DFT results

Crystal & Space group & Case & measured & Theory & Remark & Result \\
\hline
La2Ir3GaSi4 & P-4m2 & at a pressure of 3 GPa & - & r2SCAN & - & volume 17.7 Å³/atom \\
cubic pyrochlore Pb2Ta2O7 & - & - & - & HSE06 & - & calculated band gap 2.54 eV \\
Pt2NiSn & P4/mmm & - & - & optB86b-vdW & - & formation energy -0.38 eV/atom \\
Hf6PtSn & P-3 & - & - & SOGGA11 & doubtful: it includes the strain energy of another functional's geometry & formation energy -0.45 eV/atom \\
scrutinyite (PbO2) & - & - & PbO2 (β, P42/mnm): optical gap 1.7 eV & HSE06 & - & calculated band gap 0.18 eV \\
FeCl2F6 & R-3 & at 4.5 GPa & - & r2SCAN+D3(BJ) & - & volume 12.8 Å³/atom \\
rhombohedral Al4C3 & - & - & band gap 2.0 eV (approximate value) & LC-ωPBE & - & calculated band gap 7.26 eV \\
BaSrRhH5 & Imm2 & +2.4% strain applied along the [100] axis & - & HSE06 & - & energy relative to the unstrained cell 1.105 meV/atom; uniaxial stress, positive in tension 1.118 GPa \\
In4Al2N3As3 & P3m1 & - & - & MACE-MPA-0 (machine-learned potential) & - & volume 20.0 Å³/atom \\
Mo2Si & P-31m & +1.5% equibiaxial strain in (0001) & - & r2SCAN & - & strain normal to the (0001) plane -1.748 % \\
ZnAlSbSe & R3m & on the lattice of CdAlSbSe & - & HSE06 & - & calculated smallest direct gap 0.793 eV \\
ordered Ga0.375Al0.625P0.875As0.125 & R3m & -1.5% equibiaxial strain in (0001) & - & r2SCAN & - & volume 20.2 Å³/atom \\
Y2Pt4CdGa & P-3m1 & - & - & PBEsol & - & volume 18.9 Å³/atom \\
Cr4NiGaC2 & P-6m2 & - & - & rSCAN & - & density of states within about 0.2 eV of the Fermi level 0.957 states/eV per atom \\
LuSc2ZnN & P4/mmm & - & - & HSE06 & without LO-TO splitting & highest zone-center phonon 458 cm-1 \\
D019 Fe3Ge & P6_3/mmc & up-down-up-down spin configuration & - & LDA & - & calculated band gap 0.00 eV \\
Na2LaYSe4 & P2/m & - & - & PET-MAD-S 1.6 (machine-learned potential) & - & bulk modulus 37 GPa \\
Rh2MnSe6 & C2/m & - & - & PET-OMat-S (machine-learned potential) & - & formation energy -0.41 eV/atom \\
PtCo2PdNi4 & Pmmm & +1% [100] uniaxial strain, lateral dimensions fixed & - & PBEsol & - & calculated band gap 0.00 eV \\
MgCdZnSe3 & P6_3mc & at a pressure of 3 GPa & - & SCAN0 & - & calculated band gap 3.17 eV \\
L10 MnPd & P4/mmm & - & volume 14.84 Å³/atom (diffraction) & r2SCAN & - & volume 14.9 Å³/atom \\
VCl3 & R-3 & - & - & LDA & - & density of states within about 0.2 eV of the Fermi level 0.997 states/eV per atom; spin polarisation near the Fermi level 100 %; largest spin moment on one atom 1.680 μB \\
rhombohedral BiFeO3 & - & +1% equibiaxial strain in (11-20) & - & r2SCAN & - & calculated smallest direct gap 1.962 eV \\
Ba2TiNbO6 & P4/mmm & - & - & MACE-MPA-0 (machine-learned potential) & - & formation energy -3.08 eV/atom \\
ordered Na0.5Li0.5BaNb2O6 & I4/mmm & - & - & r2SCAN & - & density of states within about 0.4 eV of the Fermi level 0.179 states/eV per atom \\
Mn6S3SeTe2 & Cm & - & - & LDA & doubtful: it includes the strain energy of another functional's geometry & formation energy 0.08 eV/atom \\
Zr4WC4 & I4/m & - & - & r2SCAN & - & elastic constant C33 404.1 GPa; elastic constant C44 119.3 GPa; Poisson's ratio (Hill average) 0.221; longitudinal speed of sound in a polycrystal 7.084 km/s; transverse speed of sound in a polycrystal 4.241 km/s; elastic Debye temperature 584.3 K \\
CO2 & P42/mnm & - & - & HSE06 & doubtful: it includes the strain energy of another functional's geometry & formation energy 0.25 eV/atom \\
Cu2NiO2 & C2/c & spins up-down-up-down & - & PBEsol & - & magnetic moment 0.00 μB/atom \\
Fe5Sn2Si & Cmmm & -1.5% strain applied along the [010] axis & - & r2SCAN & not the ground state; doubtful: it relaxed to a cell whose proportions differ from the given one's by over 8% & density of states within about 0.4 eV of the Fermi level 0.662 states/eV per atom; spin polarisation near the Fermi level -30.51 %; largest spin moment on one atom 2.907 μB; energy relative to the unstrained cell 0.912 meV/atom; uniaxial stress, positive in tension -1.641 GPa \\
ZrTaFe3Co & R3m & - & - & PET-OMat-S (machine-learned potential) & - & elastic constant C44 53.84 GPa; highest zone-centre vibration of the computed cell 341.3 cm⁻¹; Poisson's ratio (Hill average) 0.289; longitudinal speed of sound in a polycrystal 4.617 km/s; transverse speed of sound in a polycrystal 2.517 km/s; elastic Debye temperature 349.9 K \\
Y3AgPd2Si2Ge & Amm2 & +3% strain applied along the [100] axis & - & BLYP & - & density of states within about 0.2 eV of the Fermi level 0.591 states/eV per atom \\